Computed values

LaNi7O12 in Im-3 (at 3 GPa) was studied in PBEsol (remark: doubtful), where its volume equals 9.0 Å³/atom.
Within PET-MAD-S 1.6+D3(BJ) (machine-learned potential), GeCl₃F₃Si in No. 12 (under 2 GPa) is found to have a volume of 20.2 Å³/atom.
calcium pyroniobate (Ca₂Nb₂O₇) in No. 12 ((001) biaxial strain, ε = +1%) was studied in MACE-MPA-0 (machine-learned potential), where its volume equals 16.8 Å³/atom. Experimentally, unstrained Ca2Nb2O7 (Pna21) has a volume of 12.72 Å³/atom (diffraction).
Within r²SCAN, Hg₅ZnS₂Te₄ in No. 156 is found to have a volume of 31.1 Å³/atom.
manganese molybdate (MnMoO₄) in No. 15 was studied in rVV10 (remark: not the ground state), where its volume equals 12.1 Å³/atom. Experiment gives MnMoO4 (C2/m) a volume of 14.23 Å³/atom (diffraction).
Within MS0, In₃GaAl₂As₅P in No. 8 is found to have a volume of 25.2 Å³/atom.
Within r2SCAN50, HgGaSbSe in No. 160 is found to have a volume of 27.9 Å³/atom.
BAl₂N₂As in No. 156 was studied in PBEsol, where its volume equals 11.7 Å³/atom.